Computed values

According to HSE06, Ag1 Pt1 Zr6 (Pm-3, No. 200) has a density of states within about 0.2 eV of the Fermi level of 0.598 states/eV per atom.

According to PBEsol, In2 Li1 Pt1 (Fm-3m, No. 225) has a density of states within about 0.2 eV of the Fermi level of 0.251 states/eV per atom, a mean Fermi velocity of 10.83 10⁵ m/s, a shear modulus (Hill average) of 35.43 GPa, a Young's modulus (Hill average) of 95.00 GPa, an elastic constant C11 of 119.3 GPa and an elastic constant C12 of 89.45 GPa.

At the SCAN+rVV10 level, Nb1 Se2 Te2 W1 (P3m1, No. 156) shows a density of states within about 0.2 eV of the Fermi level of 0.537 states/eV per atom.

According to r²SCAN, YFe2Si2 (I4/mmm) has a density of states within about 0.2 eV of the Fermi level of 0.789 states/eV per atom, a shear modulus (Hill average) of 93.48 GPa, a Young's modulus (Hill average) of 232.1 GPa, an elastic constant C11 of 286.2 GPa, an elastic constant C12 of 95.92 GPa and an elastic constant C13 of 91.52 GPa.

According to r²SCAN+rVV10, TiCuZnGa (Pmmm) has a density of states within about 0.2 eV of the Fermi level of 0.640 states/eV per atom and a mean Fermi velocity of 3.950 10⁵ m/s.

According to r²SCAN, MoAs2 (C2/m) (+1.5% uniaxial strain along [001]) has a density of states within about 0.2 eV of the Fermi level of 0.297 states/eV per atom, an energy relative to the unstrained cell of 2.377 meV/atom and a uniaxial stress, positive in tension of 3.214 GPa.

At the PBEsol level, Ba2 Co1 Cu2 O2 S2 (I4/mmm, No. 139) shows a density of states within about 0.2 eV of the Fermi level of 0.361 states/eV per atom, a spin polarisation near the Fermi level of -55.33 % and a largest spin moment on one atom of 1.801 μB. Experiment gives it an ordered moment of 4.5 μB (for Co, 5 K, powder neutron diffraction).

At the SCAN+rVV10 level, Ca1 F6 W1 (P312, No. 149) shows a density of states within about 0.2 eV of the Fermi level of 1.727 states/eV per atom.

According to r²SCAN+D3(BJ)+SOC, ZrMoN2 (Amm2) has a density of states within about 0.2 eV of the Fermi level of 0.253 states/eV per atom.

According to OFR2, Ga1 Nb2 P1 (R-3m, No. 166) has a density of states within about 0.2 eV of the Fermi level of 0.585 states/eV per atom and a mean Fermi velocity of 4.145 10⁵ m/s.

At the HSE12+SOC level, Hf1 N4 Nb2 Ta1 (P3m1, No. 156) shows a density of states within about 0.2 eV of the Fermi level of 0.142 states/eV per atom.

At the PBEsol level, C2 S1 Se1 V4 (P-6m2, No. 187) shows a density of states within about 0.2 eV of the Fermi level of 0.649 states/eV per atom, a shear modulus (Hill average) of 109.1 GPa, a Young's modulus (Hill average) of 278.7 GPa, an elastic constant C11 of 342.3 GPa, an elastic constant C12 of 103.7 GPa and an elastic constant C13 of 162.6 GPa.

According to HSE06, Ag2 Pb1 Te4 Zn1 (I-42m, No. 121) has a density of states within about 0.2 eV of the Fermi level of 0.084 states/eV per atom.

According to MS2, HfTaAsP (P63mc) has a density of states within about 0.2 eV of the Fermi level of 0.383 states/eV per atom.

According to HISS, Au1 Cu2 Mg1 (P4/mmm, No. 123) (cell parameters taken from AuAgCu2) has a density of states within about 0.2 eV of the Fermi level of 0.252 states/eV per atom and a mean Fermi velocity of 11.79 10⁵ m/s.

At the WC level, Bi1 O2 Y2 (I4/mmm, No. 139) shows a density of states within about 0.2 eV of the Fermi level of 0.121 states/eV per atom.

According to SCAN, Cr7 Mo1 (I4/mmm, No. 139) (ε_biax = +1% in the (001) plane) has a density of states within about 0.2 eV of the Fermi level of 0.619 states/eV per atom.

According to PBEsol+SOC, Mg1 Ru2 Sc3 (P4/mmm, No. 123) has a density of states within about 0.2 eV of the Fermi level of 0.613 states/eV per atom.

According to HSE06, L12 Ni3Ge (+0.8% strain applied along the [111] axis) has a density of states within about 0.2 eV of the Fermi level of 0.355 states/eV per atom, a mean Fermi velocity of 1.867 10⁵ m/s, an energy relative to the unstrained cell of 0.632 meV/atom and a uniaxial stress, positive in tension of 2.276 GPa.

According to PBEsol, Ga4 P1 Sb3 (P-43m, No. 215) has a density of states within about 0.2 eV of the Fermi level of 0.034 states/eV per atom.

According to LDA, Ta2CoRu5 (I4/mmm) has a density of states within about 0.2 eV of the Fermi level of 1.062 states/eV per atom.

At the PBEsol level, Sb1 Sc1 Zn2 (I4/mmm, No. 139) (cell parameters taken from ScAu2Sb) shows a density of states within about 0.2 eV of the Fermi level of 0.688 states/eV per atom, a mean Fermi velocity of 5.426 10⁵ m/s, a Drude plasma energy (mean over directions) of 6.067 eV, a Drude plasma energy (in the basal plane) of 5.756 eV, a Drude plasma energy (along c) of 6.644 eV and a resistivity times mean free path, ρλ (mean over directions) of 9.066 10⁻¹⁶ Ω m².

At the HSE03+SOC level, Cl1 La2 N1 (R-3m, No. 166) (cell parameters taken from La2CCl) shows a density of states within about 0.2 eV of the Fermi level of 0.309 states/eV per atom and a mean Fermi velocity of 3.800 10⁵ m/s.

According to HSE06, Al4N2PAs (I-42m) has a density of states within about 0.2 eV of the Fermi level of 0.083 states/eV per atom.